Simulation summary

| Formula | Symmetry | Case | Method | Remark | Result | expt. |
|---|---|---|---|---|---|---|
| PbSi5 | P3m1 | - | SevenNet-0 (machine-learned potential) | doubtful: it relaxed to a cell whose proportions differ from the given one's by over 8%; without LO-TO splitting | ω_max(Γ) 434 cm^-1 | - |
| hafnium titanium oxide HfTi2O6 | C2 | - | LDA | doubtful: it includes the strain energy of another functional's geometry | formation energy -3.24 eV per atom | - |
| BaSrF2Cl2 | R-3m | - | PBEsol | - | lattice parameter a 4.308 Å; cell length c 28.11 Å; mass density 3.682 g/cm^3; nearest-neighbor distance averaged over all atoms 2.781 Å | - |
| NiAs-type titanium arsenide | - | relaxed from the NiAs structure type | r2SCAN | - | volume per atom 17.7 Å^3/atom | - |
| L10 AuAg | P4/mmm | uniaxial strain ε = +1.5% along [100] | EAM (force field) | - | volume per atom 16.8 Å^3/atom | - |
| titanium vanadium niobium oxide TiV2NbO8 | C2/m | (010)-plane biaxial strain: +1.6% | PBE | - | volume per atom 11.0 Å^3/atom | - |
| quartz (silica) | P3_121 | (0001)-plane biaxial strain: -0.5% | PBE+D3(BJ) | - | volume per atom 12.5 Å^3/atom | unstrained SiO2 (P3221): volume 12.58 Å³/atom (298 K, diffraction) |
| bismuth manganese sulfide BiMnS3 | C2/m | (010)-plane biaxial strain: +0.75% | rev-vdW-DF2 | doubtful | hole eff. mass (directional harmonic avg.) 0.865 m₀ | - |